Computed values

Q: What does DFT (r2SCAN) give for the (101̄1) surface plane of AcInSi (P6̄m2)?
A: The surface energy γ is 0.64 J/m2.

Task: estimate the DFT (r2SCAN) result for Cu₂GeScSi (I4mm).
Answer: ρ 6.02 g/cc, E_hull (compound itself excluded from the hull) 28 meV/atom, cohesive energy 4.54 eV atom⁻¹ and density of states at the Fermi level 0.20 per eV per atom

Q: What does r2SCAN+rVV10 give for the (001) surface plane of BaS₄Zr₂ (I4/mmm)?
A: The surface energy γ is 0.48 J/m2.

Task: estimate the DFT (r2SCAN) result for Fe₄KP₄Sr (Cmmm).
Answer: calculated band gap Eg 0.00 eV

Q: What does r2SCAN, with faces that PET-OMat relaxed and DFT didn't give for ILa₂Os₂ (P6̄m2) (face: (0 0 1))?
A: The formation energy of a 5 nm nanoparticle (slabs relaxed with an MLIP only) is -0.565 eV atom⁻¹.

Task: estimate the r2SCAN+rVV10 result for CPbY₃ (Pm3̄m).
Answer: ρ 6.89 g/cc, cohesive energy 5.51 eV atom⁻¹ and density of states at the Fermi level 0.44 per eV per atom

Q: What does DFT (r2SCAN) give for Be₂N₂Sr (P3̄m1)?
A: The magnetic moment per atom is 0.00 Bohr magnetons per atom.

Q: What does DFT (r2SCAN) give for LiVO2(OH)2 (Fdd2)?
A: The E_form is -1.90 eV atom⁻¹.

Q: What does r2SCAN+rVV10 give for As₂K₂Pd (Cmcm)?
A: The ρ is 4.05 g/cc, the E_hull (compound itself excluded from the hull) is -69 meV/atom and the cohesive energy is 3.09 eV atom⁻¹.

Q: What does RPBE give for the (112̄1) surface plane of GeOsSc (P6̄2m) (remark: on the ScGe side of (11−21), nearest to Os)?
A: The RPBE activation energy for N₂ dissociation from the gas phase is 0.72 eV, the RPBE energy barrier for N₂ dissociation from the molecularly adsorbed state is 1.14 eV, the RPBE energy of the N₂ dissociation transition state relative to the gas-phase molecule and clean surface is 0.72 eV and the E_ads(dissociated N₂, adjacent fragments, RPBE) is -0.43 eV.

Task: estimate the a hydrogen-like model (on r2SCAN+rVV10's band mass) result for a copper vacancy defect in Cu₃LiSe₄Sr₂ (P2₁/m) (remark: a hydrogen-like estimate).
Answer: acceptor level above the VBM 0.04 eV and depth ΔE of the deepest defect level from the closer of Ec and Ev 0.04 eV

Q: What does r2SCAN+rVV10 give for 1T'-molybdenum ditelluride?
A: The E_form is -0.29 eV atom⁻¹.
Experiment gives it a formation enthalpy of -0.2902 eV/atom (powder, 298.15 K, quoted from O'Hare and Hope).